{"formula": "CdI", "sg": "I4/mmm", "xc": "DFT-HSE06", "calculated bandgap energy [eV]": 0.48}
{"formula": "(331) fcc copper surface", "xc": "DFT-r2SCAN", "electron work function [eV]": 4.45, "measured": "Cu (Fm-3m): work function 4.48 eV (clean surface)"}
{"formula": "Ho-Ni-Bi compound Ho2NiBi4", "sg": "P-4m2, tetragonal", "xc": "DFT-r2SCAN", "volume per atom [Å³/atom]": 26.7}
{"formula": "MgO: MgO with 2 B and 1 N added, and 1 Mg and 1 O removed, in charge state +1, structure 141d32", "xc": "PBEsol", "energy change from the start [eV]": -5.52}
{"formula": "MgNiSi (magnesium nickel silicide)", "sg": "P4/nmm, tetragonal", "xc": "DFT-r2SCAN", "mass density [g/cm3]": 4.14, "E_hull (compound itself excluded from the hull) [meV/atom]": 45, "cohesive energy [eV/atom]": 4.06, "DOS(EF) [per eV per atom]": 0.49}
{"formula": "CaYTi4Si2 (calcium yttrium titanium silicide)", "sg": "Amm2, orthorhombic", "xc": "DFT-r2SCAN", "mass density [g/cm3]": 3.87, "cohesive energy [eV/atom]": 4.72, "DOS(EF) [per eV per atom]": 0.687}
{"formula": "4 µm of 4H-Al3GaN4, doped to 2e15 cm⁻³", "xc": "PBE bands corrected to HSE06 with PBE electron-phonon scattering, in an energy-diffusion equation", "field at which the electron ionization coefficient α equals 10⁴ cm⁻¹ [MV/cm]": 6.31}
{"formula": "pyrochlore calcium pyroantimonate", "xc": "DFT-r2SCAN", "volume per atom [Å³/atom]": 12.6, "measured": "volume 12.27 Å³/atom (diffraction)"}
{"formula": "Pa-Pd-Bi compound PaPd2Bi", "sg": "Fm-3m, cubic", "xc": "DFT-r2SCAN", "remark": "the magnetic order is undecided", "highest magnetic moment on any atom [μB]": 0.34, "volume magnetization μ0M [T]": 0.00, "abs(P(EF)) [%]": 0.0, "E(lowest non-FM order) − E(FM) [meV per magnetic atom]": 0.0}
{"formula": "PbMg(BO3)2", "sg": "R-3, rhombohedral", "xc": "a calculation of effective masses (r²SCAN on HSE06+D3's structure, without spin-orbit coupling)", "average effective mass of holes [mₑ]": 3.40, "electron DOS mass [mₑ]": 1.09, "m*e along the lightest axis [mₑ]": 0.70, "largest principal value of the conduction-band effective mass tensor [mₑ]": 3.22, "vertical energy gap from the conduction band edge to the next band up [eV]": 4.59, "hole DOS mass [mₑ]": 18.23}
{"formula": "Os-Rh-Ir compound OsRh6Ir4", "sg": "C2/m, monoclinic", "case": "(112) face", "xc": "RPBE", "E_ads(N) from RPBE [eV]": -0.50, "E_ads(O) from RPBE [eV]": 0.36, "ΔE_N* − ΔE_O* (RPBE) [eV]": -0.86}
{"formula": "calcium antimonide (Ca3Sb2)", "sg": "Pnma, orthorhombic", "xc": "DFT-r2SCAN", "volume per atom [Å³/atom]": 32.3}